DFT results

Task: estimate the r2SCAN meta-GGA result for LiFePO4 (Cmcm).
Answer: largest single-site spin moment (m_max) 3.533 μ_B
As measured, LiFePO4 (olivine, orthorhombic, Pnma) has an ordered moment of 4.09 μB (for Fe, quoted from earlier work).